According to r2SCAN+rVV10, Nb2CrRu intermetallic (No. 225) (remark: doubtful) has a ⟨vF⟩ of 4.073 10⁵ m/s.
At the r2SCAN level, TaTiCo6 intermetallic (No. 123) shows a density ρ of 10.62 g/cm³, an average nearest-neighbor distance of 2.512 Å, a lattice parameter a of 3.572 Å, a cell length c of 7.138 Å and an average Ti-site bond length (12 nearest neighbors) of 2.513 Å.
At the r2SCAN level, the calcium zirconium lead oxide CaZrPbO5 (No. 2) shows a frequency of the lowest Γ-point optical mode (negative values denote imaginary frequencies) of 61.61 cm⁻¹, a ⟨ε∞⟩ of 4.758 and a long-wavelength refractive index n∞ averaged over polarisation directions of 2.181.
According to r2SCAN, La2ScAlO6 (P-6m2) has a frequency of the lowest Γ-point optical mode (negative values denote imaginary frequencies) of -83.06 cm⁻¹, a ⟨ε∞⟩ of 3.554 and a long-wavelength refractive index n∞ averaged over polarisation directions of 1.885.
At the DD-RSH-CAM level, chalcopyrite MgSiAs2 shows a calculated band-gap energy of 1.84 eV. When it is measured, the optical gap is 1.83 eV (at an unstated temperature).
At the HSE06 level, Ga2S2Te (I41md) shows a calculated band-gap energy of 3.06 eV.
According to PBEsol, VTa2CN2 (No. 8) (on the lattice of Ta2NbCN2) has an electronic density of states near the Fermi level (within about 0.2 eV) of 0.589 states/eV per atom and a ρ × λ (directional average) of 13.32 10⁻¹⁶ Ω m².
At the PBEsol level, the cesium gold bromide Cs3Au2Br (No. 71) shows a formation energy of -0.71 eV atom⁻¹.